Computed values

With r2SCAN meta-GGA, we obtain for CeBiSe2F2 (space group R-3m) a magnetic moment per atom of 0.17 μB per atom. Calculations on RbUI2Br8 (space group No. 2) with r2SCAN+rVV10 yield a magnetic moment per atom of 0.00 μB per atom. With r2SCAN+rVV10, we obtain for RbZn2NpCl8 (space group No. 148) a magnetic moment per atom of 0.33 μB per atom. With r2SCAN meta-GGA, we obtain for CuZnS2 (space group No. 115) a magnetic moment per atom of 0.03 μB per atom. Calculations on Ba4MgSn3O12 (space group No. 229) with r2SCAN meta-GGA yield a magnetic moment per atom of 0.10 μB per atom. Calculations on Y6Rh2S (space group No. 14) with r2SCAN meta-GGA yield a magnetic moment per atom of 0.12 μB per atom. Calculations on La3Ni2RhPt6 (space group R-3m) with r2SCAN meta-GGA yield a magnetic moment per atom of 0.00 μB per atom. Calculations on CsMnS2 (space group No. 15) with r2SCAN+rVV10 yield a magnetic moment per atom of 0.00 μB per atom. With r2SCAN+rVV10, we obtain for Hf3VSe8 (space group No. 166) a magnetic moment per atom of 0.09 μB per atom. With r2SCAN+rVV10, we obtain for Tl5NpSe4 (space group C2/m) a magnetic moment per atom of 0.40 μB per atom. With r2SCAN meta-GGA, we obtain for K2LiAgF6 (space group No. 225) a magnetic moment per atom of 0.00 μB per atom. Calculations on LiCu(SO4)F (space group C2/c) with r2SCAN meta-GGA yield a magnetic moment per atom of 0.00 μB per atom. With r2SCAN meta-GGA, we obtain for MnCoPt2 (space group P4/mmm) a magnetic moment per atom of 0.00 μB per atom. Calculations on Y5Zr4Co4 (space group No. 87) with r2SCAN meta-GGA yield a magnetic moment per atom of 0.26 μB per atom. With r2SCAN meta-GGA, we obtain for V2Se3 (space group No. 11) a magnetic moment per atom of 0.00 μB per atom. Calculations on Ti4Co3 (space group No. 148) with r2SCAN meta-GGA yield a magnetic moment per atom of 0.12 μB per atom. With r2SCAN+rVV10, we obtain for RbBaUS4 (space group No. 107) a magnetic moment per atom of 0.00 μB per atom. Calculations on ScHfIn2 (space group Cmmm) with r2SCAN meta-GGA yield a magnetic moment per atom of 0.00 μB per atom. With r2SCAN meta-GGA, we obtain for iron monogermanide (FeGe) (space group No. 139) a magnetic moment per atom of 1.20 μB per atom. As measured, FeGe (cubic B20, P213) has a saturation moment per atom of 0.5 μB. With r2SCAN meta-GGA, we obtain for americium (Am) (space group No. 194) a magnetic moment per atom of 0.00 μB per atom. Calculations on Mn4AuZnN2 (space group Amm2) with r2SCAN meta-GGA yield a magnetic moment per atom of 0.00 μB per atom. Calculations on Sr3Mn2AlO9 (space group No. 164) with r2SCAN+U yield a magnetic moment per atom of 0.00 μB per atom. With r2SCAN+U, we obtain for Ra4CaCu2O6(CO3) (space group No. 38) (remark: Its Cu is formally divalent, but has no moment here. Opposed spins weren't tried, and may lie lower and have a far wider gap, so this state and its values may be false) a magnetic moment per atom of 0.00 μB per atom. With r2SCAN+rVV10, we obtain for cupric selenite (CuSeO3) (space group No. 11) a magnetic moment per atom of 0.00 μB per atom. In the lab, CuSeO3 (Pnma) shows a saturation moment per atom of 0.16 μB (powder, SQUID magnetometry in 1 T).